[AM05] C2 Cr1 Ti1 (No. 166), +1.5% equibiaxial strain in (112̄0), other strain components zero: theoretical band gap = 0.0 eV
[SevenNet-0 (machine-learned potential)] Hf1 O7 Ru1 Sr3 (No. 107): E_f = -2.6 eV per atom
[PBE] TiMo (Pmm2): volume per atom = 16 Å³ per atom
[r²SCAN] Al2 In1 O6 Y1 (No. 164), constrained to the ScInAl₂O₆ lattice: direction-averaged hole mass m_h (harmonic mean) = 1.632 m0
[LDA] S2 Sn1 Zn1 (No. 6), -4.5% (010) biaxial strain: volume per atom = 22 Å³ per atom
[LDA] anatase TiO2 (I41/amd), -2% uniaxial strain along [001] (remark: without LO-TO splitting): maximum zone-center phonon frequency (no LO-TO splitting) = 633 cm⁻¹; vs lab value: unstrained TiO2 (anatase, I41/amd): highest zone-centre phonon = 639 cm⁻¹ (powder, Raman)
[BLYP] Si4 Ti3 W1 (No. 25), -4.5% axial strain in the [001] direction: near-Fermi-level density of states (DOS, window half-width ≈ 0.2 eV) = 0.583 states/eV per atom
[PET-OMat-S+D3(BJ) (machine-learned potential)] Ga1 In3 Se4 (No. 156), -3% (0001) biaxial strain (remark: without LO-TO splitting): maximum zone-center phonon frequency (no LO-TO splitting) = 268 cm⁻¹
[PET-MAD-S 1.6 (machine-learned potential)] Al3 Ga1 In2 Sb6 (No. 8): modulus of rigidity (Hill average) = 25.52 GPa, Young's modulus (Voigt–Reuss–Hill average) = 65.03 GPa
[PBE] Mo1 S2, two-dimensional crystal, in-plane strain: +1.2%, biaxial: electron effective mass m* = 0.42 m0
[PBEsol] Bi1 Ca3 N1 (No. 221), constrained to the Sr₃NBi lattice: lowest ω_opt(Γ) (< 0 if imaginary) = 50.56 cm⁻¹
[PBE] HfTa3C4 (Pm-3m): near-Fermi-level density of states (DOS, window half-width ≈ 0.2 eV) = 0.278 states/eV per atom
[PBE] As2 Ni1 (No. 205), constrained to the PtAs₂ lattice: lowest ω_opt(Γ) (< 0 if imaginary) = 85.11 cm⁻¹
[PBEsol] VCrSe2 (C2/m): near-Fermi-level density of states (DOS, window half-width ≈ 0.4 eV) = 0.666 states/eV per atom, largest local spin magnetic moment μ_spin = 3.184 Bohr magnetons
[optB88-vdW] NbSe2, sheet, +0.5% uniaxial strain in its plane, at right angles to a shortest lattice vector: work function φ = 5.7 eV
[PET-OMat-S (machine-learned potential)] BaHg (Pm-3m), +2% biaxial strain in the (001) plane (remark: without LO-TO splitting): maximum zone-center phonon frequency (no LO-TO splitting) = 59 cm⁻¹